formula & symmetry & case & method & remark & result & experimental value \\
\hline
hexagonal Mn3Co3Ge2As & #189 & - & DFT-r2SCAN & - & shear modulus G 77 GPa; tensile modulus 196 GPa & - \\
rhombohedral MgNiO2 & #166 & temperature: 300, grain: 20, mass of: Mg, mass: 58.7 & Boltzmann equation in r2SCAN+U, with Mg's mass set to 58.7 & without scattering by spins & κ_lat,b(300 K) from r²SCAN+U BTE calculations with the mass of one atomic species changed 25.16 W/(m K); κ_ph ∥ c (300 K, phonon BTE, r2SCAN+U, mass of one atomic species changed) 26.50 W/(m K); mean LTC at 300 K and 20 nm grain size from BTE calculations in r2SCAN with a Hubbard U correction after changing one element's atomic mass 8.28 W/(m K) & - \\
tetragonal Hg2SiSe4 & #121 & - & DFT-HSE06 & - & theoretical band gap 1.67 eV & - \\
tetragonal Ba2TaMoO6 & #123 & - & DFT-r2SCAN & - & net magnetization 0.00 μB/atom & - \\
monoclinic Ga19P7Se13 & #8 & - & DD-RSH-CAM with spin-orbit coupling & - & theoretical DD-RSH-CAM direct–fundamental gap difference E_g,dir − E_g 0.00 eV & - \\
orthorhombic Rb2AuAs & #63 & - & r2SCAN+rVV10 & - & enthalpy of formation -0.59 eV atom⁻¹ & - \\
Pa2PbC & P63/mmc & - & DFT-r2SCAN & - & atomic volume 21.6 Å^3/atom & - \\
Zr(SeO3)2 & Pa-3 & - & r2SCAN+rVV10 & - & theoretical band gap 4.70 eV & - \\
AcMoO3 & Pnma & - & r2SCAN+U & - & enthalpy of formation -2.94 eV atom⁻¹ & - \\
Be12Sn2O15 & P3m1 & temperature: 300 & DFT-r2SCAN & - & Tr(κ_L)/3 of the isotopically pure material at 300 K (BTE, r2SCAN functional) 17.07 W/(m K); four-phonon scattering fraction for heat-carrying modes at 300 K from the Boltzmann transport equation with r2SCAN 2.8 %; Λ_50 at 300 K (phonon BTE, r2SCAN) 112.8 nm & - \\
monoclinic LaGaAlN3 & #9 & - & DFT-r2SCAN & - & static ε_r 19.4 & - \\
X2-Y2SiO5 & #15 & - & DFT-HSE06 & - & theoretical direct gap E_g^dir 6.51 eV; theoretical electronic band gap E_g with SOC included 6.51 eV & optical gap = 6.69 eV (8 K) \\
tetragonal Zn4In2Te5(001) surface & #141 & - & r2SCAN+rVV10 & - & surface formation energy 0.29 J/m² & - \\
monoclinic La2Fe2Si2N & #12 & - & r2SCAN+DMFT at 600 K with a fixed double counting, paramagnetic, with an assumed rate for phonons & with mostly assumed scattering & DMFT resistivity at 600 K 145 μΩ-cm; DMFT thermopower in the paramagnetic state at 600 K -14 uV/K & - \\
orthorhombic BaCdO2(101) surface & #62 & - & DFT-r2SCAN & - & ionization potential (IP) 3.09 eV & - \\
orthorhombic Pr2AlGe4 & #62 & - & DFT-PBEsol & - & enthalpy of formation -0.61 eV atom⁻¹ & - \\
tetragonal Co3P(102) surface & #129 & - & DFT-PBEsol & - & surface formation energy 2.51 J/m² & - \\
rhombohedral NiMn(BO3)2 & #148 & temperature: 300 & Boltzmann equation in r2SCAN+U & - & average phonon linewidth-to-frequency ratio at 300 K from the Boltzmann transport equation with r2SCAN+U 0.80 %; proportion of κ_lat due to intermode phonon tunnelling at 300 K (Boltzmann transport, r²SCAN+U) 1.00 % & - \\
tetragonal BaCu2As4 & #139 & - & r2SCAN+rVV10 & - & B_0 70 GPa & - \\
rhombohedral Nb7O12F9 & #146 & - & r2SCAN+rVV10, from the Fermi surface & - & directionally averaged Drude plasma energy 1.21 eV & - \\
tetragonal ZrVGe & #139 & - & DFT-r2SCAN & - & atomic volume 17.1 Å^3/atom & - \\
monoclinic BONH2 & #14 & - & DFT-HSE06 & - & theoretical band gap 5.63 eV & - \\
cubic CoGaGe & #216 & - & DFT-r2SCAN & - & theoretical band gap 0.00 eV & - \\
tetragonal CsGaSnTe4 & #85 & - & r2SCAN+rVV10 & - & net magnetization 0.00 μB/atom & - \\
MnSc2S4 & Fd-3m & - & DFT-r2SCAN & - & net magnetization 0.00 μB/atom & - \\
hexagonal Sm12Ni27Sb20 & #174 & - & r2SCAN+rVV10 & - & ρ_0λ 30.0 10⁻¹⁶ Ω m²; ρλ figure of merit along the optimum axis 13.4 10⁻¹⁶ Ω m²; ρ_0λ along the worst transport axis 78.3 10⁻¹⁶ Ω m²; transport spin polarization (negative if minority spins dominate) 0.00 %; ratio of the highest to the intermediate plasma energy ħω_p 2.8 & - \\
MnCu7 & I4/mmm & - & DFT-r2SCAN & - & atomic volume 11.9 Å^3/atom & - \\
trigonal Cs2PdC2 & #164 & - & DFT-r2SCAN & - & atomic volume 29.5 Å^3/atom & volume = 29.02 Å³/atom (diffraction) \\
orthorhombic LiHgGaTe3 & #20 & - & DD-r2SCANH with spin-orbit coupling & - & theoretical band gap 1.47 eV & - \\
hexagonal KNbS2(0001) surface & #194 & - & DFT-r2SCAN & may be polar & surface formation energy 1.17 J/m² & - \\
tetragonal Be4V2O9 & #81 & - & DFT-r2SCAN & - & mass density 2.91 g/cm3; cohesive energy 5.97 eV atom⁻¹ & - \\
monoclinic Sr4AlNbO8 & #14 & - & r2SCAN+rVV10 & - & B_0 102 GPa & - \\